Calculated properties

[r²SCAN+rVV10] tetragonal Rb3Mg2Cl7 (space group I4/mmm): E_f = -2.31 eV/atom
[hybrid DFT (HSE06)] lacunar spinel GaMo4S8 (space group F-43m): computed direct band gap = 1.10 eV
[r²SCAN+rVV10] rhombohedral Al2SbAs (space group R3m), (01-18) surface: E_surf = 0.81 J/m2
[DFT (r2SCAN)] cubic strontium magnesium molybdate: bulk modulus B = 144 GPa
[hybrid DFT (HSE06)] orthorhombic K2Li3GaSe4 (space group Ibam): E_f = -1.29 eV/atom
[DFT (r2SCAN)] Ta18Nb8HgBi4 (space group P4/mmm): net spin moment = 0.00 μB/atom
[r²SCAN+rVV10] hexagonal Sr3AlN3 (space group P6_3/m), (0001) surface: valence band maximum below the vacuum level = 3.47 eV
[r²SCAN with spin-orbit coupling] orthorhombic BiSc2SbO8 (space group Imm2): bandgap computed using r2SCAN with SOC = 0.85 eV
[DFT (r2SCAN)] Sc2CSe (space group R-3m): cell volume per atom = 16.3 Å^3/atom
[DFT (r2SCAN)] trigonal NaZr8TaC8Sb2 (space group P31m): volumetric mass density = 7.06 g/cc, energy relative to competing phases = 26 meV atom⁻¹, cohesive energy (E_coh) = 6.92 eV/atom, density of states at the Fermi energy = 0.34 per eV per atom
[r²SCAN+U] FeSb2O4 (space group P42/mbc): cell volume per atom = 16.0 Å^3/atom [experiment: volume = 15.60 Å³/atom (diffraction)]
[DD-r²SCANH with spin-orbit coupling] IrSiTe (space group P21/c): DD-r²SCANH Eg(min. direct) − Eg(fundamental) = 0.22 eV
[DFT (r2SCAN)] hexagonal Ni2ZrSb (space group P6_3/mmc): cell volume per atom = 15.8 Å^3/atom
[r²SCAN, with faces that a learned potential relaxed and DFT didn't] hexagonal Si4O7Te (space group P-62c): nanoparticle formation energy ΔEf at a size of 5 nm, using slab models relaxed only with a machine-learned interatomic potential = -2.437 eV/atom
[r²SCAN+rVV10] trigonal EuBi6Ge5Te15 (space group P31m) (remark: the magnetic order is undecided): net spin moment = 0.26 μB/atom
[DFT (r2SCAN)] Fe10Pd17Al3 (space group Cmm2): G = 41 GPa, Young's modulus of elasticity = 113 GPa